revPBE run on lutetium trifluoride(10-10) surface [P-3m1], 10.1 Å film finished: electron affinity = 1.62 eV
DFT (PBEsol) run on LiAsSe2 [C2/m], point defect Sn_As, 1 in 8 finished: lattice constant a = 7.702 Å, lattice constant b = 7.648 Å, lattice constant c = 5.638 Å, mean distance from the doped site to its 3 nearest neighbours = 2.705 Å, change in volume per atom = 1.346 %
DFT (PBEsol) run on α-cesium chloride(110) surface [Pm-3m], 5.8 Å film finished: calculated smallest direct gap = 4.465 eV [measured: bulk CsCl (CsCl type, Pm-3m): band gap 8.3 eV (mostly low-temperature values)]
DFT (PBE) run on cerussite (lead carbonate), (001) face, 4.3 Å film finished: mean distance to the nearest neighbour = 1.526 Å, distance between the film's outermost nuclei = 3.685 Å, shortest distance between two atoms = 1.278 Å
DFT (PBEsol) run on Zn16Ga2Se3S6Te9 [P1], middle pair finished: shortest distance between the two Ga atoms = 4.507 Å
MACE-MPA-0+D3(BJ) (machine-learned potential) run on Na2TaNbO6 [Fm-3m] finished: formation energy = -2.71 eV per atom
PBE+D3(BJ) run on rutile GeO2 [P42/mnm], (100) surface, 6.6 Å film finished: ionization potential = 8.42 eV
DFT-LDA run on silicon diselenide(110) surface [I-42d], 8.5 Å film (remark: doubtful: it includes the strain energy of another functional's geometry) finished: surface energy = 0.64 J/m²
HSEsol run on LaIn2N3 [P-3m1] finished: calculated widest gap near the Fermi level = 1.242 eV, calculated gap between filled and empty levels = 1.242 eV
MACE-MPA-0 (machine-learned potential) run on ordered Cd0.5Zn0.5O(11-20) surface [P3m1], 3.4 Å film finished: surface energy = 0.54 J/m²
DFT (PBE) run on CoNiSi(110) surface [F-43m], 5.7 Å film finished: mean distance to the nearest neighbour = 2.288 Å, distance between the film's outermost nuclei = 3.996 Å, shortest distance between two atoms = 2.246 Å
DFT-LDA run on ordered In0.5Ga0.5P(100) surface [Pmn2_1], 8.0 Å film finished: calculated smallest direct gap = 1.739 eV [measured: bulk In0.5Ga0.5P (alloy, F-43m): band gap 1.9 eV (295 K)]